{"formula": "In₂PI", "sg": "P6̄m2", "case": "4 GPa", "xc": "LDA", "V/N [A^3/atom]": 28.4}
{"formula": "Ge2Sb2S5", "sg": "Cm", "xc": "PBEsol", "V/N [A^3/atom]": 22.4}
{"formula": "Ga₄TeSeS₂", "sg": "Fmm2", "case": "uniaxial strain ε = -1% along [001]", "xc": "r²SCAN", "V/N [A^3/atom]": 24.5}
{"formula": "ordered Hf₀.₅Ti₀.₅Si₂", "sg": "Amm2", "case": "uniaxial strain ε = -1.2% along [100]", "xc": "PBEsol", "V/N [A^3/atom]": 14.8}
{"formula": "CsO₃Cl", "sg": "Pmn2₁", "xc": "PET-OMAD-S+D3(BJ) (machine-learned potential)", "V/N [A^3/atom]": 18.2, "experiment": "CsO3Cl (R3m): volume = 19.67 Å³/atom (298 K, diffraction)"}
{"formula": "Sr₂NbZrO₆", "sg": "P4/mmm", "xc": "MACE-MPA-0 (machine-learned potential)", "V/N [A^3/atom]": 14.2}
{"formula": "aluminium tantalate", "sg": "Cmmm", "xc": "WC", "V/N [A^3/atom]": 10.4, "experiment": "AlTaO4 (C2/m): volume = 11.73 Å³/atom (diffraction)"}
{"formula": "GdRu2Si2", "sg": "I4/mmm", "xc": "PBEsol", "V/N [A^3/atom]": 16.4}
{"formula": "YNb", "sg": "Cm", "case": "uniaxial strain ε = -2% along [100]", "xc": "PBE", "V/N [A^3/atom]": 24.5}
{"formula": "WNbS4", "sg": "P-6m2", "case": "-0.5% biaxial strain in the (0001) plane", "xc": "PBE+D3(BJ)", "V/N [A^3/atom]": 17.8}
{"formula": "alpha-cristobalite silicon dioxide", "case": "uniaxial strain ε = +2.4% along [100]", "xc": "BKS (force field)", "V/N [A^3/atom]": 13.4, "experiment": "unstrained SiO2 (P41212): volume = 14.27 Å³/atom (296 K, diffraction)"}
{"formula": "SnSi2", "sg": "Cm", "case": "+1.2% uniaxial strain along [100]", "xc": "GFN1-xTB (tight binding)", "V/N [A^3/atom]": 24.9}
{"formula": "Si₂CGe", "sg": "P4̄m2", "xc": "PET-OMat-S (machine-learned potential)", "V/N [A^3/atom]": 15.4}
{"formula": "breithauptite (NiSb)", "sg": "P63/mmc", "case": "-2% biaxial strain in the (0001) plane", "xc": "PBEsol", "V/N [A^3/atom]": 16.5, "experiment": "unstrained NiSb (P63/mmc): volume = 17.28 Å³/atom (diffraction)"}
{"formula": "Pb2ZrTiO6", "sg": "Pmm2", "case": "+1.2% biaxial strain in the (001) plane", "xc": "SevenNet-l3i5 (machine-learned potential)", "V/N [A^3/atom]": 14.5}
{"formula": "RhRu₂", "sg": "P3̄m1", "xc": "PBE", "V/N [A^3/atom]": 13.9}
{"formula": "RbInZr2O6", "sg": "I-42m", "case": "at 6 GPa", "xc": "PBE", "V/N [A^3/atom]": 13.2}
{"formula": "Mn₂Fe₅CoB₄", "sg": "Pm", "xc": "PET-OMat-S (machine-learned potential)", "V/N [A^3/atom]": 9.0}
{"formula": "Zn₇S₄Se₃", "sg": "R3m", "xc": "MACE-MPA-0 (machine-learned potential)", "V/N [A^3/atom]": 21.7}
{"formula": "AgRu", "sg": "Ama2", "xc": "PBEsol", "V/N [A^3/atom]": 15.1}
{"formula": "calcium carbonate", "sg": "Pnma", "xc": "PET-MAD-S 1.6 (machine-learned potential)", "V/N [A^3/atom]": 12.5, "experiment": "volume = 11.35 Å³/atom (diffraction)"}
{"formula": "ordered Sn₀.₁₂₅Si₀.₃₇₅Ge₀.₅", "sg": "Amm2", "case": "biaxial ε_∥ = -1.2%, (001) plane", "xc": "PET-OMAD-S (machine-learned potential)", "V/N [A^3/atom]": 22.6}
{"formula": "Ir₃Cu₅", "sg": "Cmm2", "xc": "PET-OMat-S (machine-learned potential)", "V/N [A^3/atom]": 13.1}
{"formula": "Li", "sg": "Fm-3m", "xc": "MEAM (force field)", "V/N [A^3/atom]": 21.3, "experiment": "volume = 21.35 Å³/atom (diffraction)"}
{"formula": "TiTa₂NbN₄", "sg": "P2/m", "case": "6 GPa", "xc": "PET-OMAD-S (machine-learned potential)", "V/N [A^3/atom]": 10.0}
{"formula": "AgCoPdSn", "sg": "Pm", "xc": "vdW-DF-cx", "V/N [A^3/atom]": 15.8}
{"formula": "Co₆TaGeSi", "sg": "P6̄", "xc": "PBEsol", "V/N [A^3/atom]": 11.4}
{"formula": "Hf₂ZrNbO₈", "sg": "P4̄2m", "xc": "PBE", "V/N [A^3/atom]": 11.2}
{"formula": "KAgSnF₆", "sg": "F4̄3m", "xc": "r²SCAN", "V/N [A^3/atom]": 18.4}
{"formula": "Pb3Si5", "sg": "Pmm2", "xc": "PET-OMat-S (machine-learned potential)", "V/N [A^3/atom]": 27.5}
{"formula": "Sr₂TiSnO₆", "sg": "P4/mmm", "xc": "PBE", "V/N [A^3/atom]": 13.2}
{"formula": "TiSn", "sg": "P6₃mc", "xc": "PBEsol", "V/N [A^3/atom]": 23.3}